Calculated properties

Q: What does r2SCAN+rVV10 give for Li2PtN2 (P-3m1)?
A: The V/N is 9.1 Å^3/atom.

Q: What does DFT-r2SCAN give for orthorhombic PdSi?
A: The spectrally averaged (700–1350 nm) volume-normalised absorption of a small nanosphere in water is 8.3 μm² per μm³ and the spectrally averaged (400–700 nm) volume-normalised absorption of a small nanosphere in water is 13.8 μm² per μm³.

Q: What does DFT-r2SCAN give for rock salt YP (#225)?
A: The density is 4.34 g cm⁻³ and the density of states at the Fermi energy is 0.07 per eV per atom.
Experimentally, it has a density of 4.32 g/cm³ (X-ray).

Task: estimate the DFT-HSE06 result for ordered BiOI₀.₅Cl₀.₅ (#99).
Answer: calculated Eg 2.32 eV
Experimentally, BiOI0.5Cl0.5 (alloy, P4/nmm) has a band gap of 1.86 eV (optical absorption edge).

Q: What does DFT-r2SCAN give for ZrK₂Sb₂O₆ (#166)?
A: The V/N is 17.8 Å^3/atom.

Task: estimate the DFT-HSE06 result for InCuGe₂P₄ (#121).
Answer: calculated smallest valence-to-conduction band separation at the same k-point 0.53 eV

Q: What does r2SCAN+rVV10 give for Al₂InAs₃ (#44)?
A: The ΔHf is -0.52 eV atom⁻¹.

Q: What does DFT-r2SCAN give for AuTlCl₄ (#124)?
A: The electronic dielectric constant is 4.95.

Q: What does derived from harmonic phonons (r2SCAN+U, with PBEsol+U's Born charges) give for Li3CrF6 (R3)?
A: The harmonic CV per unit volume at 298 K from r2SCAN with a Hubbard U correction is 3.43 MJ/(m³·K).

Task: estimate the DFT-HSE06 result for ZrSnS4 (P-3m1).
Answer: calculated smallest valence-to-conduction band separation at the same k-point 2.43 eV

Task: estimate the DFT-HSE06 result for Na2PtF6 (P321).
Answer: calculated smallest valence-to-conduction band separation at the same k-point 5.06 eV

Q: What does PBEsol with the coupling to phonons give for CaSr₂Ra (#123)?
A: The Sommerfeld coefficient is 10.15 mJ/(mol K²).

Q: What does DFT-HSE06 give for Sr2H3I (P-3m1)?
A: The calculated smallest valence-to-conduction band separation at the same k-point is 3.60 eV.

Task: estimate the DFT-HSE06 result for alpha-KTe.
Answer: calculated smallest valence-to-conduction band separation at the same k-point 1.72 eV

Task: estimate the r2SCAN+rVV10 result for ZrSiSb (#129).
Answer: V/N 20.2 Å^3/atom

Task: estimate the r2SCAN+U result for spinel Cr₂CoO₄.
Answer: net magnetic moment μ 0.43 μ_B/atom
Experimentally, it has a net moment of 0.0114 μB/atom (the net moment of a conical spiral, on a single crystal).

Q: What does DFT-r2SCAN give for Sr₂GeO₄ (#70)?
A: The highest hole effective mass in any crystal direction is 3.47 m_0, the energy separation between the highest and second-highest valence bands at the VBM k-point is 0.22 eV, the minimum energy separation to the next conduction band for states near the CBM is 1.48 eV and the minimum energy spacing between the highest and second-highest valence bands near the band edge is 0.00 eV.

Task: estimate the DFT-r2SCAN result for half-Heusler SnGaLi (#216).
Answer: ΔHf -0.31 eV atom⁻¹

Q: What does r2SCAN+D4 give for PtLa₂GeI₂ (#156)?
A: The ΔHf is -1.55 eV atom⁻¹.

Task: estimate the DFT-r2SCAN result for KNbMoO6 (Cm).
Answer: density 3.86 g cm⁻³, decomposition energy (negative if stable) 43 meV per atom and crystal binding energy relative to isolated atoms 5.79 eV atom⁻¹

Task: estimate the DFT-r2SCAN result for HfSrBaGeO₆ (#216).
Answer: average electron effective mass 0.46 m_0

Task: estimate the DFT-HSE06 result for ScBi₂O₄I (#123).
Answer: calculated Eg 2.34 eV

Q: What does r2SCAN+rVV10 give for Lu₂SrPo₄ (#10)?
A: The density is 8.09 g cm⁻³, the decomposition energy (negative if stable) is 23 meV per atom and the crystal binding energy relative to isolated atoms is 4.32 eV atom⁻¹.

Task: estimate the DFT-r2SCAN result for InCu₄Ca (#216).
Answer: r2SCAN electron-phonon resistivity at 300 K in the lowest-resistivity direction 14.54 μΩ-cm